Computed values

YScAl₂N₄ (space group P2/m, #10), (001) plane strained biaxially by +3.6%
functional: evGW0@r²SCAN
remark: doubtful: the result may have an error that comes from the set-up or the analysis
calculated smallest direct gap: 2.052 eV

anatase-type SnO2 (space group I41/amd)
functional: evGW@r²SCAN
calculated smallest direct gap: 4.931 eV
experimental value: SnO2 (P42/mnm): band gap = 3.6 eV (300 K, optical)

CuBO2 (space group C2/m)
functional: HSE12s
calculated smallest direct gap: 3.903 eV

pyrophanite (manganese titanate) (space group R3̄, #148)
functional: SCAN
calculated smallest direct gap: 2.013 eV

Ba₂AlTaO₆ (barium aluminum tantalate) (space group Fm3̄m, #225), under an applied pressure of 4 GPa
functional: WC
calculated smallest direct gap: 3.670 eV

stannite copper zinc germanium sulfide (space group I4̄2m, #121)
functional: DFT-LDA
calculated smallest direct gap: 0.489 eV
experimental value: band gap = 2.25 eV (stannite, 300 K, direct)

K₂PtS₂ (space group Immm, #71)
functional: DFT (PBEsol)
calculated smallest direct gap: 1.846 eV

B3 beryllium telluride
functional: r²SCAN+rVV10
calculated smallest direct gap: 4.009 eV
experimental value: smallest direct gap = 4.2 eV

GaPSe₄ (space group P4̄2c, #112)
functional: HSE06+D3
calculated smallest direct gap: 2.841 eV

NaIn₃P₂S₂ (space group P4̄m2, #115)
functional: r²SCAN+D3(BJ)
calculated smallest direct gap: 1.402 eV

Si₇Ge₉ (space group P3m1, #156), +2.4% uniaxial deformation along [0001], cell otherwise fixed
functional: HISS
calculated smallest direct gap: 1.422 eV
energy relative to the unstrained cell: 7.983 meV/atom
uniaxial stress, positive in tension: 4.915 GPa

Cd4STe3 (space group R3m)
functional: PBEsol+D3(BJ)
calculated smallest direct gap: 0.231 eV

CsMg₄P₃ (space group P4/mmm, #123), lattice fixed to that of CsMg₄As₃
functional: DFT-LDA
calculated smallest direct gap: 1.454 eV

Pb₂Sn₂S₃Se (space group R3m, #160)
functional: DFT (r2SCAN)
calculated smallest direct gap: 0.333 eV

MgCd2ZnSe4 (space group Pm), at 0.5 GPa
functional: GW (G0W0 from r²SCAN)
calculated smallest direct gap: 2.342 eV

TaPO₅ (space group P4/nmm, #129), under an applied pressure of 20 GPa
functional: WC
calculated smallest direct gap: 4.357 eV